[LDA] CdSr2PtO5 (Immm): volume = 14.0 Å³/atom
[PBEsol] Na₂MnSnSe₄ (#82): volume = 28.1 Å³/atom
[PBEsol] CrPd3Rh5 (Imm2): volume = 13.6 Å³/atom
[EAM (force field)] FePd₂Ni₅ (#139), at 3 gigapascals: volume = 11.9 Å³/atom
[PET-OMAD-S+D3(BJ) (machine-learned potential)] wolframite-type MgWO₄ (#13), +0.75% [100] uniaxial strain: volume = 10.8 Å³/atom [expt.: unstrained MgWO4 (P2/c): volume = 11.00 Å³/atom (diffraction)]
[MACE-MPA-0+D3(BJ) (machine-learned potential)] Ca₂SiS₄ (#11): volume = 21.5 Å³/atom
[HSE06+D3] BiSe₂ (#12): volume = 27.9 Å³/atom
[rev-vdW-DF2] WHfS₂Se₂ (#156): volume = 21.3 Å³/atom
[PBEsol] Al₅N₂PAs₂ (#160): volume = 16.9 Å³/atom
[r2SCAN] WC-type RuB, at 3 gigapascals: volume = 10.0 Å³/atom
[r²SCAN+D3(BJ)] GeH₈ (#119), at 1 gigapascals (remark: doubtful: two programs disagree under rev-vdW-DF2): volume = 9.6 Å³/atom
[PBEsol] FeCu₇ (#225) (remark: not the ground state): volume = 11.4 Å³/atom
[r2SCAN] Sn₄HgSe₅ (#87): volume = 26.6 Å³/atom
[MACE-MPA-0 (machine-learned potential)] TiRuPt2Si5 (P3m1), -0.75% uniaxial strain along [0001]: volume = 16.2 Å³/atom
[MACE-MPA-0 (machine-learned potential)] Sc₂In₃YN₆ (#156): volume = 12.8 Å³/atom
[PBEsol] Pt₂CuAl (#10), -1% [001] uniaxial strain: volume = 14.0 Å³/atom
[PET-OMAD-S (machine-learned potential)] Hg₂Be₂SeTe₃ (#156), +0.8% biaxial strain parallel to (101̄0): volume = 26.8 Å³/atom
[PBEsol] YFe2C2 (I4/mmm): volume = 11.0 Å³/atom
[MACE-MPA-0 (machine-learned potential)] AgAu₅In₄Sb₄ (#2): volume = 25.0 Å³/atom
[HSE06+D3] TiSnS₂Se₂ (#164): volume = 23.1 Å³/atom
[r²SCAN+rVV10] VTe₂ (#186), at 2 gigapascals (remark: doubtful): volume = 25.0 Å³/atom [expt.: VTe2 (C2/m) at ambient pressure: volume = 24.47 Å³/atom (diffraction)]
[r2SCAN] Ba2ZnS3 (Pnma), -0.8% biaxial strain in the (001) plane: volume = 26.6 Å³/atom [expt.: unstrained Ba2ZnS3 (Pnma): volume = 26.74 Å³/atom (diffraction)]
[MACE-MPA-0 (machine-learned potential)] Pd5GaP (P4/mmm): volume = 15.2 Å³/atom
[PBEsol] Cu₂CdSiSe₂Te₂ (#5), -3% [001] uniaxial strain: volume = 24.4 Å³/atom